Computed values

Within DFT-r2SCAN, orthorhombic InAlPAs (Pmm2) (+0.75% [001] uniaxial strain) is found to have a volume of 24.3 Å³/atom.

Within rMS-RPBEl, cubic NbW (Fd-3m) is found to have a volume of 16.6 Å³/atom.

Within DFT-r2SCAN, tetragonal Mg8Cu2AlZn (P422) (-1% [001] uniaxial strain) is found to have a volume of 18.8 Å³/atom.

tetragonal YNi2Si2 (I4/mmm) (biaxially strained by +1% in the (110) plane) was studied in OFR2, where its density of states within about 0.2 eV of the Fermi level equals 0.630 states/eV per atom, its energy relative to the unstrained cell equals 2.115 meV/atom and its mean in-plane stress, positive in tension equals 2.314 GPa.

Within PET-MAD-S 1.6 (machine-learned potential), tetragonal KTlH2Cl4 (I422) is found to have a volume of 24.2 Å³/atom.

Within DFT-HSE06, trigonal MgHg2STe2 (P3m1) is found to have a calculated band gap of 0.60 eV.

triclinic Cu2HgCl3I (P1) was studied in DFT-PBEsol, where its elastic Debye temperature equals 137.3 K.

Nb3Au (Pm-3n) (+0.5% biaxial strain in the (110) plane) was studied in DFT-PBEsol, where its volume equals 17.4 Å³/atom. Experimentally, unstrained Nb3Au (Pm-3n) has a volume of 17.56 Å³/atom (diffraction).

rhombohedral cadmium(II) telluride (CdTe) (R3m) was studied in r2SCAN+D4, where its calculated band gap equals 1.19 eV. As measured, CdTe (sphalerite, F-43m) has a band gap of 1.5 eV (at Γ).

Within DFT-HSE06, tetragonal ordered Sr0.5Ca0.5S (P4/mmm) (biaxially strained by +3% in the (001) plane) is found to have a calculated smallest direct gap of 3.459 eV.

Within optB88-vdW, rhombohedral WRu3Ge4 (R3) is found to have a volume of 15.1 Å³/atom.

Within DFT-PBEsol, TiPtZn (P4mm) is found to have a lowest optical phonon at the zone centre (negative if imaginary) of 68.24 cm⁻¹, a resistivity from phonons at 300 K (in the basal plane) of 28.87 μΩ cm, a resistivity from phonons at 300 K (along c) of 46.33 μΩ cm, an electron-phonon coupling constant λ of 0.523 and an electrons' mean free path at 300 K of 3.790 nm.

monoclinic SbOCl2Br (C2/m) was studied in r2SCAN+D3(BJ), where its lowest optical phonon at the zone centre (negative if imaginary) equals 39.66 cm⁻¹.

tetragonal Li7O2Cl3 (I4/mmm) (at 1.5 GPa) was studied in PET-OMat-S (machine-learned potential), where its volume equals 12.4 Å³/atom.

Within DFT-PBEsol, orthorhombic strontium orthogermanate (Sr2GeO4) (Ama2) (biaxially strained by -3% in the (010) plane) is found to have an energy relative to the unstrained cell of 8.767 meV/atom and a mean in-plane stress, positive in tension of -3.072 GPa.

rhombohedral GaSeF (R3m) (at 6 GPa) was studied in HSE06+D3, where its lattice constant a equals 3.716 Å, its lattice constant c equals 14.06 Å, its density equals 4.969 g/cm³, its mean distance to the nearest neighbour equals 1.965 Å and its mean distance from the Se site to its 3 nearest neighbours equals 2.369 Å.